First-principles data

formula  space group  system  functional  remark  computed smallest direct gap [eV]  expt.
ordered W0.5Mo0.5Se2  P-6m2  -3.6% biaxial strain parallel to (0001)  HSE06@PBE  doubtful: the step to a band edge, which was taken from another method's bands, may not hold here  2.093  unstrained W0.5Mo0.5Se2 (alloy, P63/mmc): smallest direct gap 1.6 eV (80 K, reflectance)